monoclinic Li2ZrO3 (C2/c): theory against experiment

Formation energy: calculated: MACE-MPA-0 (a learned potential that was trained on PBE), at its own relaxed structure and not DFT's -2.649 eV/atom; SevenNet-0 (machine-learned potential) -2.713 eV/atom; rVV10 -2.924 eV/atom; hybrid DFT (HSE06) -2.84 eV/atom; LAK -2.96 eV/atom; BEEF-vdW -2.773 eV/atom; SevenNet-l3i5 (machine-learned potential) -2.696 eV/atom; vdW-DF2 -3.074 eV/atom; DFT-LDA -3.037 eV/atom; DFT (PBEsol) -2.834 eV/atom; revPBE -2.599 eV/atom; PBE0 -2.855 eV/atom; r2SCAN+D4 -2.996 eV/atom; DFT (r2SCAN) -2.957 eV/atom | expt.: -1760.2 kJ/mol, or -3.0405 eV/atom (formation enthalpy, 298.15 K)
Density: calculated: DFT (PBEsol) 4.239 g/cm³; r2SCAN0 4.25 g/cm³; DFT (PBE) 4.084 g/cm³; PBE0 4.2 g/cm³; r2SCAN+rVV10 4.24 g/cm³; hybrid DFT (HSE06) 4.2 g/cm³; r2SCAN+D4 4.22 g/cm³; DFT (r2SCAN) 4.19 g/cm³; r2SCANh 4.22 g/cm³ | expt.: 4.15 g/cm³
Static dielectric constant: calculated: DFT (r2SCAN) 31.4; PBE0 36.1; DFT (PBEsol) 27.59 | expt.: 14.1 (powder, microwave dielectric measurement)